DFT (r2SCAN) gives LiBF4 (space group P3121) an enthalpy of formation of -3.17 eV/atom. When LiBF4 (P3121) is measured, the formation enthalpy is -1843 kJ/mol (298.15 K, National Bureau of Standards critical evaluation of thermochemical measurements).
rev-vdW-DF2 predicts that γ-SnF2 (space group P41212) has an enthalpy of formation of -2.36 eV/atom. Experimentally, SnF2 (C2/c) has a formation enthalpy of -648.5 kJ/mol (298.15 K).
DFT (r2SCAN) predicts that Al3Rh4Mg (space group P4/mmm) has an enthalpy of formation of -1.05 eV/atom.
DFT (r2SCAN) predicts that AlCu3Li2 (space group R-3m) has an enthalpy of formation of -0.14 eV/atom.
rev-vdW-DF2 gives TiGe2OF6 (space group C2) an enthalpy of formation of -2.57 eV/atom.
DFT (r2SCAN) predicts that AgCsO (space group I4/mmm) has an enthalpy of formation of -0.87 eV/atom.
DFT (r2SCAN) gives cubic scandia (space group Ia-3) an enthalpy of formation of -3.86 eV/atom. As measured, Sc2O3 (Ia-3) has a formation enthalpy of -1908.6 kJ/mol (Mn2O3 type, 298 K).
DFT (PBEsol) predicts that ZrCu2TeI4 (space group I4) has an enthalpy of formation of -0.40 eV/atom.
DFT (r2SCAN) gives SnTi3O (space group Pm-3m) an enthalpy of formation of -1.27 eV/atom.
DFT (r2SCAN) predicts that Rh3Ge (space group Pm-3m) has an enthalpy of formation of -0.20 eV/atom.
r2SCAN+rVV10 predicts that KVTeO6 (space group Pnma) has an enthalpy of formation of -1.91 eV/atom.
DFT (r2SCAN) predicts that TcScK2O6 (space group Fm-3m) has an enthalpy of formation of -2.25 eV/atom.
r2SCAN+D4 predicts that Hg2(OH)F3·H2O (space group Pm) has an enthalpy of formation of -1.20 eV/atom.
DFT (r2SCAN) gives Re3Li2RbO12 (space group R-3) an enthalpy of formation of -1.99 eV/atom.
DFT (r2SCAN) predicts that NiLaH3 (space group Pm-3m) has an enthalpy of formation of -0.48 eV/atom.
DFT (r2SCAN) gives CsSb(CO3)F2 (space group P-1) an enthalpy of formation of -2.01 eV/atom.